* Nb3Ru3Ga2 [R3m]: PET-MAD-S 1.6 (machine-learned potential) volume 15.4 Å³/atom
* ZrTaPd8 [Cmmm]: MACE-MPA-0 (machine-learned potential) volume 16.2 Å³/atom
* CsRb3S2 [P-4m2]: HSE06 volume 41.0 Å³/atom
* Zr2Rh4FeNi [Cmmm]: PBEsol volume 14.5 Å³/atom
* BaSrHgSn [F-43m]: BEEF-vdW volume 36.5 Å³/atom
* Cr3Pd [Pm-3n]: PBEsol volume 12.2 Å³/atom
* Sr4TiRuO8 [Cmmm]: MACE-MPA-0 (machine-learned potential) volume 14.1 Å³/atom
* TiV5Cr2 [I4/mmm]: HSE06 volume 12.9 Å³/atom
* NiBi2O6 [P42/mnm], AFM, alternating (001) planes: PBEsol volume 12.6 Å³/atom
* C4HClN2S2 [P21/c], pressurized to 0.5 GPa: PET-OMat-S+D3(BJ) (machine-learned potential) volume 15.6 Å³/atom; vs experiment: C4HClN2S2 (P21/c) at ambient pressure: volume = 16.40 Å³/atom (100 K, diffraction)
* Nb2Fe3Al [P4/mmm]: PET-OMat-S (machine-learned potential) volume 13.6 Å³/atom
* CuSiP2 [Ima2]: r2SCAN volume 17.6 Å³/atom
* MgPt2 [Pnma]: PET-OMat-S (machine-learned potential) volume 15.7 Å³/atom
* Cr3Si-type V3Ge, ε_[110] = +0.5%, uniaxial: r2SCAN volume 13.3 Å³/atom; vs experiment: unstrained V3Ge (Pm-3n): volume = 13.48 Å³/atom (diffraction)
* In3Se2 [R-3m]: PBEsol volume 25.9 Å³/atom
* Ba2LaRuO6 [R-3], ε_[0001] = +3%, uniaxial: MACE-MPA-0+D3(BJ) (machine-learned potential) volume 16.0 Å³/atom; vs experiment: unstrained Ba2LaRuO6 (P-1): volume = 15.59 Å³/atom (diffraction)
* KPb3 [R-3m]: WC volume 32.0 Å³/atom
* Bi2Te3 [R-3m]: PBEsol volume 32.3 Å³/atom; vs experiment: volume = 33.87 Å³/atom (diffraction)
* TiVCSi [P-3m1], ε_[0001] = -1.6%, uniaxial: HSE06 volume 11.7 Å³/atom
* laitakarite (Bi4Se3), ε_[11-20] = +1.2%, uniaxial: r²SCAN+D3(BJ)-ATM volume 30.9 Å³/atom; vs experiment: unstrained Bi4Se3 (R-3m): volume = 30.08 Å³/atom (diffraction)
* Mg2CdO3 [P2/m]: r²SCAN-L volume 10.8 Å³/atom
* SbIn3S4Te2 [Cm]: PBEsol volume 31.2 Å³/atom
* CoPt2Cu2 [P-3m1], ε_[0001] = +1.2%, uniaxial: EAM (force field) volume 12.6 Å³/atom
* CuAgAl2S3Te [P1], P1-type order, 67% pairs of dissimilar atoms: PET-OMat-S (machine-learned potential) volume 22.2 Å³/atom